GGA-PBEsol run on Y3Sc4GaN8 [#47] (remark: doubtful: the gap is so narrow that the bands may be crossed or inverted) finished: computed lowest direct band-gap energy E_dir = 0.080 eV
HSE06 run on Ge2HfTiO6 [#25] finished: computed lowest direct band-gap energy E_dir = 3.325 eV
GGA-PBEsol run on monoclinic HfO2 finished: computed lowest direct band-gap energy E_dir = 3.929 eV [lab value: smallest direct gap = 5.61 eV (monoclinic, powder, 300 K, diffuse reflectance)]
PBEsol+D3(BJ) run on Ge3Sn2SiN8 [#6] finished: computed lowest direct band-gap energy E_dir = 1.515 eV
HSE06 run on YInAl2O6 [P-3m1], on the lattice of ScInAl2O6 finished: computed lowest direct band-gap energy E_dir = 5.139 eV
HSE06 run on Ba2GaPO6 [#25] finished: computed lowest direct band-gap energy E_dir = 3.027 eV
HSE06@PBE run on GaInO3 [R-3c] finished: computed lowest direct band-gap energy E_dir = 2.714 eV [lab value: GaInO3 (β-Ga2O3 type, C2/m): band gap = 3.3 eV (approximate)]
r²SCAN run on SnGeHf2O8 [Cmm2], at 6 GPa finished: computed lowest direct band-gap energy E_dir = 3.111 eV
HSE06 run on TlPbI3 [#221], pressurized to 6 GPa finished: computed lowest direct band-gap energy E_dir = 1.029 eV [lab value: TlPbI3 (Cmcm): optical gap = 2.17 eV (at an unstated temperature, by optical absorption, on a single crystal)]
r²SCAN run on MoAsF [#160], +0.75% uniaxial deformation along [1-100] finished: computed lowest direct band-gap energy E_dir = 1.555 eV
mBJ run on HfZr2TiO8 [#38] finished: computed lowest direct band-gap energy E_dir = 3.740 eV
HSE06 run on ZrSnS4 [#74] finished: computed lowest direct band-gap energy E_dir = 1.095 eV
PBE0 run on InAlP2 [F-43m] finished: computed lowest direct band-gap energy E_dir = 2.688 eV [lab value: Al0.5In0.5P (alloy, F-43m): smallest direct gap = 2.69 eV (film, 5 K)]
HSE06@PBE run on CdSO4 [#82] finished: computed lowest direct band-gap energy E_dir = 5.959 eV
GGA-PBE run on vacancy-ordered double perovskite Cs2TeCl6 finished: computed lowest direct band-gap energy E_dir = 2.886 eV
B3LYP run on BaSn3O4 [#8], pressurized to 2 GPa finished: computed lowest direct band-gap energy E_dir = 1.884 eV
HSE06 run on In4Al2P3Sb3 [Cm] finished: computed lowest direct band-gap energy E_dir = 0.820 eV
B3LYP run on SbNbS4 [#82] finished: computed lowest direct band-gap energy E_dir = 1.433 eV
HSE06@PBE run on GeC [P63mc], on the lattice of SiC finished: computed lowest direct band-gap energy E_dir = 4.939 eV
HSE06 run on SnZrSSe3, sheet finished: computed lowest direct band-gap energy E_dir = 1.232 eV
HSE06 run on InGaAs2 [#156], -0.75% equibiaxial strain in (11-20) finished: computed lowest direct band-gap energy E_dir = 0.442 eV [lab value: unstrained Ga0.5In0.5As (alloy, F-43m): band gap = 0.75 eV]
GGA-PBE run on Sc2O3 [#160], -0.5% uniaxial deformation along [1-100] finished: computed lowest direct band-gap energy E_dir = 3.616 eV [lab value: unstrained Sc2O3 (Ia-3): band gap = 6.3 eV]
GW (G0W0 from PBEsol) run on InScO3 [#160], at the lattice parameters of InAlO3 finished: computed lowest direct band-gap energy E_dir = 4.769 eV
GGA-PBE run on Ba2BiTaO6 [Pmm2], +3% uniaxial strain along [001] finished: computed lowest direct band-gap energy E_dir = 2.415 eV [lab value: Ba2BiTaO6 (R-3): band gap = 3.2 eV (film, 40 nm, optical absorption)]
GGA-PBEsol run on BiSbSe3, sheet, ε_biax = +4.8% in plane (remark: doubtful: the gap is so narrow that the bands may be crossed or inverted) finished: computed lowest direct band-gap energy E_dir = 0.508 eV
GFN1-xTB (tight binding) run on GeSi6C7 [#160], +0.5% uniaxial deformation along [11-20] finished: computed lowest direct band-gap energy E_dir = 2.971 eV
HSE06@PBE run on SiGe5N8 [#6], shear strain of +2.25% between the [010] and [001] directions finished: computed lowest direct band-gap energy E_dir = 4.029 eV
GGA-PBE run on Cs2RbSn3I9 [P-3m1] finished: computed lowest direct band-gap energy E_dir = 0.464 eV
r²SCAN run on WMo3S8 [#187], +1% equibiaxial strain in (0001) finished: computed lowest direct band-gap energy E_dir = 1.575 eV
HSE06 run on W3MoSe4Te3S [Pm], +2.25% shear strain between [100] and [010] finished: computed lowest direct band-gap energy E_dir = 1.249 eV
HSE06@PBE run on K2TaNbO6 [#5] finished: computed lowest direct band-gap energy E_dir = 5.905 eV
GLLB-SC run on ScAlN2 [#123], pressurized to 6 GPa finished: computed lowest direct band-gap energy E_dir = 2.251 eV